At the r²SCAN level, Mg1 S2 Se2 Zn3 in P3m1 shows a V/N of 21.9 Å3/atom.
According to rev-vdW-DF2, Ge1 Ru2 Zr1 in P4/mmm has a mean density of states in a window of roughly ±0.4 eV centred on EF of 0.269 states/eV per atom.
At the LAK level, Al3 N4 Sc1 in Amm2 (at 4 GPa) shows a calculated minimum vertical band gap of 4.038 eV.
According to BEEF-vdW, Nb3 S7 Se1 Sn1 in P3m1 has a V/N of 22.4 Å3/atom.
According to vdW-DF3-opt2, Sc1 W4 Zr1 in F-43m (-0.75% biaxial strain in the (111) plane) has a V/N of 18.1 Å3/atom.
According to r²SCAN, Ir1 Nb3 in Pm-3n has a V/N of 17.1 Å3/atom. Experiment gives Ir1 Nb3 (Pm-3n) a volume of 16.92 Å³/atom (diffraction).
According to GGA-PBEsol, Ni1 Sn1 in Cmcm has a formation energy per atom of -0.23 eV per atom. Experimentally, Ni1 Sn1 (phase not stated) has a formation enthalpy of -62.7 kJ/mol (298 K).
At the SevenNet-l3i5 (machine-learned potential) level, Ni4AuSn3 in P4/mmm shows a formation energy per atom of -0.05 eV per atom.
At the r²SCAN level, As1 Mo1 P1 in Cmc2_1 (remark: without LO-TO splitting) shows a highest-frequency Γ mode without LO–TO splitting of 447 cm-1.
According to r2SCAN+SOC, D019 MoCo3 in P63/mmc has a magnetization M of 0.48 μB per atom.
According to r2SCAN+SOC, Au2 Ge1 S1 Te2 in P3m1 has a V/N of 22.3 Å3/atom.
At the r²SCAN level, Al4 As2 Ga1 Sb3 in I-4m2 shows a calculated minimum vertical band gap of 1.193 eV.
According to r²SCAN, O4 Sr1 Zn3 in Pm-3m has a formation energy per atom of -1.59 eV per atom.
At the SevenNet-0 (machine-learned potential) level, F1 H2 K2 Na1 in Cm shows a V/N of 19.2 Å3/atom.
According to PET-OMAD-S (machine-learned potential), Al2 Si1 Sn1 Sr1 in P3m1 has a V/N of 24.6 Å3/atom.
According to DFT-LDA, Ti2Mo2CN in Imm2 has a formation energy per atom of -0.76 eV per atom.